Computed values

| Formula | Symmetry | System | Theory | Remark | Result | experiment |
|---|---|---|---|---|---|---|
| MnCoNiTl | F-43m | - | DFT (r2SCAN) | without LO-TO splitting | highest optical phonon frequency at Γ 222 cm⁻¹ | - |
| BeAg2GeTe4 | I-42m | - | DFT (PBEsol) | - | electronic density of states near the Fermi level (within about 0.4 eV) 0.335 states/eV per atom; ω_max(Γ) of the simulation cell 451.3 cm⁻¹ | - |
| CaPdAlSi2 | I-4m2 | +3.6% biaxial strain in the (100) plane, other dimensions held | DFT (r2SCAN) | - | calculated band gap Eg 0.0 eV | - |
| ordered Mg0.25Zn0.75O | Cmmm | -2.4% uniaxial strain along [100] | hybrid DFT (HSE06) | - | calculated minimum direct energy gap 3.200 eV | Mg0.25Zn0.75O (alloy, P63mc): band gap = 3.83 eV (film, optical absorption) |
| Ba2CuO2Cl | R-3m | - | PBEsol+D3(BJ) | - | calculated minimum direct energy gap 2.330 eV | - |
| Hf2WN | Immm | - | DFT (PBEsol) | without LO-TO splitting | highest optical phonon frequency at Γ 740 cm⁻¹ | - |
| Ti3Fe2Zn | P4/mmm | at 5 GPa | DFT (LDA) | - | electronic density of states near the Fermi level (within about 0.2 eV) 0.492 states/eV per atom | - |
| Ag2Ga2S3Te | P3m1 | - | HSE06+D3(BJ) | - | calculated band gap Eg 0.0 eV | - |
| IrAlF6 | R-3 | - | DFT (r2SCAN) | - | lattice constant a 4.876 Å; length of lattice vector c 13.17 Å; D_calc 6.122 g/cm3; average nearest-neighbor distance ⟨dNN⟩ 1.832 Å | - |
| CaLa2ZrO6 | R3 | - | MACE-MPA-0+D3(BJ) (machine-learned potential) | without LO-TO splitting | highest optical phonon frequency at Γ 624 cm⁻¹ | - |
| Co3PtGeSi3 | R3 | - | DFT (r2SCAN) | - | formation enthalpy -0.3 eV per atom | - |
| Na2LiH3I2ClBr3 | P1 | - | DFT (r2SCAN) | - | cell volume per atom 29 Å^3/atom | - |
| NaTlInNbTe4 | I222 | - | PBE0 | - | calculated minimum direct energy gap 2.198 eV | - |
| Rb2PdCuCl6 | Fm-3m | - | DFT (PBEsol) | - | transverse acoustic velocity vT in polycrystalline form 1.767 km s⁻¹; Debye temperature from elastic constants 209.7 K | - |
| TaWTiRu | F-43m | - | DFT (LDA) | - | elastic stiffness constant C44 75.59 GPa; ν (Hill average) 0.346; vL (polycrystal) 5.151 km s⁻¹; transverse acoustic velocity vT in polycrystalline form 2.499 km s⁻¹; Debye temperature from elastic constants 339.7 K | - |
| anatase (TiO2) | - | - | DFT (r2SCAN) | without LO-TO splitting | highest optical phonon frequency at Γ 631 cm⁻¹ | highest zone-centre phonon = 639 cm⁻¹ (anatase, powder, Raman) |